With DFT (PBEsol), we obtain for a two-dimensional crystal of Bi2Te3 a calculated VBM–CBM gap of 0.95 eV.
In experiments on unstrained FePd (P4/mmm), the ordered moment is 3.01 μB (for Fe, extrapolated from room temperature to 0 K, by neutron diffraction). Calculations on FePd (#221) (lattice fixed to that of CoFe) with MS2 yield a DOS within ~0.2 eV of E_F of 0.855 states/eV per atom, a ⟨v_F⟩ of 4.133 10⁵ m/s, a spin polarisation of the electronic states near the Fermi level of -78.42 % and a largest local magnetic moment (spin contribution) of 2.841 μB.
Experiment gives WSi2 (hexagonal, P6222) a band gap of 0.4 eV (film, from temperature dependence of resistivity, resistivity versus temperature). Calculations on tetragonal WSi2 (I4/mmm) (+1.2% uniaxial strain along [110]) with DFT (PBEsol) yield a calculated VBM–CBM gap of 0.00 eV.
Calculations on PdSi2Ti (#26) with DFT (PBEsol) yield a DOS within ~0.2 eV of E_F of 0.434 states/eV per atom.
Calculations on O6PbSrTiZr (#25) with DFT (PBEsol) yield a directional harmonic mean hole mass ⟨1/m_h*⟩⁻¹ of 0.550 m₀.
With DFT (PBEsol), we obtain for PtCoSi2 (Pmc21) a DOS within ~0.2 eV of E_F of 0.239 states/eV per atom.
Calculations on CaHf2O6Sr (#25) with MACE-MPA-0 (machine-learned potential) yield an atomic volume of 14.2 A^3/atom.
Calculations on AuPd3 (Pm-3m) (on the lattice of AuCu3) with DFT (PBEsol) (remark: doubtful) yield a DOS within ~0.2 eV of E_F of 1.086 states/eV per atom.
Calculations on Al2O6PbZr (#121) with MACE-MPA-0+D3(BJ) (machine-learned potential) (remark: without LO-TO splitting) yield a highest-frequency Γ mode without LO–TO splitting of 716 cm-1.
Calculations on AsGaIn2Sb2 (#44) with DFT (PBE) yield an incompressibility of 42 GPa.
With optB88-vdW, we obtain for SiSn (#51) an atomic volume of 28.0 A^3/atom.
Calculations on BiSSbTe2 (#8) (biaxially strained by -1.6% in the (100) plane) with PBE+D3(BJ) yield an atomic volume of 29.2 A^3/atom.
With DFT (PBE), we obtain for MgNaSb (#129) (biaxially strained by -2.4% in the (001) plane) (remark: doubtful) an average electronic part of the relative permittivity of 9.496 and a long-wavelength index of refraction (isotropic average) of 3.082.
In experiments on unstrained IMnSbSe2 (C2/m), the volume is 27.15 Å³/atom (153 K, diffraction). Calculations on IMnSbSe2 (#12) (biaxially strained by +3% in the (001) plane) with DFT (PBE) yield an atomic volume of 29.1 A^3/atom.
Calculations on ZrSi5N8 (Pm) with GFN1-xTB (tight binding) yield a lowest optical phonon frequency at Γ (imaginary shown as negative) of 65.01 cm-1.
With GFN1-xTB (tight binding), we obtain for MoNbS2Se2 (#156) (ordered P3m1 structure with 40% unlike-atom pairs) an atomic volume of 17.6 A^3/atom.
Experiment gives HfIrSi (Pnma) a Debye temperature of 325 K (polycrystal, calorimetric, T³ term of the normal-state heat capacity below 5 K). Calculations on HfIrSi (#189) with DFT (PBEsol) yield a second-order elastic constant C33 of 360.5 GPa, a second-order elastic constant C44 of 113.4 GPa, a ν (Hill average) of 0.282, a v_L (polycrystal) of 5.231 km s⁻¹, a v_t (polycrystal) of 2.883 km s⁻¹ and a Debye temperature from elastic wave velocities of 384.1 K.
With B3LYP, we obtain for La4O2S2Se3 (#38) a calculated VBM–CBM gap of 2.29 eV.
Calculations on AlBi2O6Ti (#225) (at p = 3 GPa) with revTPSS (remark: doubtful) yield a DOS within ~0.2 eV of E_F of 0.323 states/eV per atom.
Calculations on Ag2BiLi (#225) with DFT (LDA) yield a calculated VBM–CBM gap of 0.00 eV.
Calculations on KScSn2O6 (P4/mmm) with DFT (PBE) yield an atomic volume of 13.2 A^3/atom.
With DFT (LDA), we obtain for GeHgIr4Mn2 (#166) (biaxially strained by -1.5% in the (0001) plane) a DOS within ~0.2 eV of E_F of 0.630 states/eV per atom, a spin polarisation of the electronic states near the Fermi level of 77.41 % and a largest local magnetic moment (spin contribution) of 3.267 μB.
Calculations on KLaO6Zr2 (#38) (lattice fixed to that of KLaTi2O6) with DFT (PBE) yield a calculated VBM–CBM gap of 3.37 eV.
Calculations on Nb3W3Co6Pt (Cm) with PET-OMat-S (machine-learned potential) yield a lowest optical phonon frequency at Γ (imaginary shown as negative) of 68.71 cm-1.
In experiments on Ni2Si2Y (I4/mmm), a = 3.963, c = 9.544 Å (powder X-ray diffraction). With DFT (PBEsol), we obtain for Ni2Si2Y (#139) a unit-cell parameter a of 3.925 Å, a c-axis length of 9.450 Å, a crystal density of 5.987 g/cm^3 and an average distance from each atom to its closest neighbor of 2.428 Å.
Measurements on Cu2In (P63/mmc) find a formation enthalpy of -24 kJ/mol (η). With DFT (PBE), we obtain for η-Cu2In (P63/mmc) a formation energy per atom of 0.06 eV per atom.
Calculations on CaNi4Sn2 (#140) with DFT (PBE) yield a net magnetization of 0.00 Bohr magnetons per atom.
Calculations on beta-Li3O4P (#31) (at p = 3 GPa) with DFT (PBEsol) yield a CBM effective mass of 0.62 m₀.
Calculations on Ga2NaZn2 (#139) with DFT (LDA) yield an atomic volume of 17.6 A^3/atom.
Calculations on Ag3Al5 (P4/mmm) with PET-OMAD-S (machine-learned potential) yield an incompressibility of 93 GPa.
In experiments on unstrained O2Sn (P42/mnm), the band gap is 3.3 eV (powder, diffuse-reflectance absorption edge). Calculations on O2Sn (#5) (biaxially strained by +1% in the (001) plane) with PBE0@PBE yield a calculated VBM–CBM gap of 4.71 eV.
In the lab, unstrained Al8Fe4Th (I4/mmm) shows an ordered moment of 1 μB (powder, for Fe, 1.5 K, neutron diffraction). With DFT (PBEsol), we obtain for Al8Fe4Th (#139) (uniaxially strained by -0.75% along [110]) a DOS within ~0.4 eV of E_F of 0.583 states/eV per atom, a spin polarisation of the electronic states near the Fermi level of -27.66 %, a largest local magnetic moment (spin contribution) of 1.375 μB, an energy difference ΔE with respect to the unstrained lattice of 0.561 meV per atom and a tension-positive uniaxial stress of -1.677 GPa.